rSCAN run on ReSnS2Te2 [P-6m2] finished: net spin moment = 0.1 μ_B/atom
DFT (r2SCAN) run on Pb2SnTiO6 [Pmm2] finished: average electron effective mass = 0.65 m_0
WC run on TaHfCN [R3m] (remark: doubtful: it includes the strain energy of another functional's geometry) finished: E_f = -1.2 eV atom⁻¹
MACE-MPA-0 (machine-learned potential) run on Ta3Nb4TiC4 [P3m1] finished: V/N = 14 A^3/atom
DFT (PBEsol) run on MgCd3Zn4O8 [P3m1], (0001)-plane biaxial strain: +2%, cell clamped out of plane finished: direction-averaged hole mass m_h (harmonic mean) = 0.261 m_0, E_strain = 7.798 meV per atom, average in-plane normal stress (+ tensile, − compressive) = 4.768 GPa
DFT-LDA run on ScGa2AlS6 [R3] finished: θ_D from elastic constants = 394.8 K
PET-OMat-S (machine-learned potential) run on InMnO3 [P63/mmc], -2.4% biaxial strain in the (0001) plane (remark: not the ground state) finished: E_strain = 12.59 meV per atom, average in-plane normal stress (+ tensile, − compressive) = -7.234 GPa
DFT (PBE) run on delafossite CuInO2 [R-3m] (remark: without LO-TO splitting) finished: highest phonon wavenumber at q = 0 (without LO–TO splitting) = 626 cm^-1; vs measured: highest zone-centre phonon 678 cm⁻¹ (3-layer polytype, powder, Raman)
DFT (PBEsol) run on Hf3ZrO8 [Amm2], -2.4% axial strain in the [010] direction finished: V/N = 11 A^3/atom
DFT (r2SCAN) run on HgZnSe2 [P3m1], (10-10)-plane biaxial strain: +1.6%, cell clamped out of plane finished: mean nearest-neighbor separation = 2.537 Å, minimum first-shell coordination distance d_min of Se = 2.476 Å, first-shell Se bond distance (max.) = 2.678 Å
DFT-LDA run on InGaAs2 [Cm], +0.8% uniaxial strain along [010] finished: E_strain = 0.444 meV per atom, uniaxial stress (tension positive) = 0.685 GPa
DFT (r2SCAN) run on Zr2GeSiO8 [Imm2] finished: calculated bandgap energy = 3.0 eV
DFT (r2SCAN) run on B2PN [P-4m2] finished: bulk modulus B_0 = 231 GPa
r²SCAN+rVV10 run on Ba2ZrGeO6 [Amm2] finished: V/N = 14 A^3/atom
PBE+D3(BJ) run on PtS2 (platinum disulfide) [P-3m1], (0001)-plane biaxial strain: +2%, cell clamped out of plane (remark: without LO-TO splitting) finished: highest phonon wavenumber at q = 0 (without LO–TO splitting) = 319 cm^-1; vs measured: PtS2 (P-3m1): highest zone-centre phonon 343 cm⁻¹ (film, Raman)
DFT (PBEsol) run on LaIrIn5 [P4/mmm], -0.8% equibiaxial strain in (001) finished: a-axis lattice constant = 4.642 Å, c = 7.584 Å, theoretical density = 9.197 g/cm^3, mean nearest-neighbor separation = 2.901 Å, minimum first-shell coordination distance d_min of La = 3.280 Å, first-shell La bond distance (max.) = 3.283 Å; vs measured: unstrained LaIrIn5 (P4/mmm): a = 4.69 Å (single crystal, single-crystal X-ray diffraction)
PET-OMat-S (machine-learned potential) run on Sn5Ge5Si2 [Cm] finished: softest optical mode frequency at q = 0 (negative if unstable) = 32.73 cm^-1
DFT (PBE) run on Ni2GeSi [P21] finished: a-axis lattice constant = 4.654 Å, lattice constant b = 4.540 Å, c = 4.714 Å, theoretical density = 7.276 g/cm^3, mean nearest-neighbor separation = 2.372 Å, interaxial angle β in the conventional cell = 92.14 °
DFT (PBEsol) run on Cd3BeSe3Te [P3m1] finished: θ_D from elastic constants = 202.0 K
PBE+D3(BJ) run on W3MoSSe7 [P3m1] finished: a-axis lattice constant = 3.261 Å, c = 25.38 Å, theoretical density = 8.756 g/cm^3, mean nearest-neighbor separation = 2.511 Å
DFT (PBEsol) run on SiO2 (silica) [Pna21] finished: V/N = 15 A^3/atom; vs measured: SiO2 (P3121): volume 12.58 Å³/atom (diffraction)
rVV10 run on hexagonal gallium phosphide, +1.2% axial strain in the [11-20] direction finished: calculated E_g (direct) = 1.075 eV; vs measured: GaP (P63mc): band gap 2.19 eV (nanostructure, film, 10 K, photoluminescence excitation)
SCAN run on rhodochrosite (manganese carbonate), (10-10)-plane biaxial strain: -1.5%, cell clamped out of plane finished: net spin moment = 0.0 μ_B/atom
hybrid DFT (HSE06) run on Al6MoO12 [R-3], strained +1.12% in shear between [11-20] and [1-100] finished: calculated bandgap energy = 3.7 eV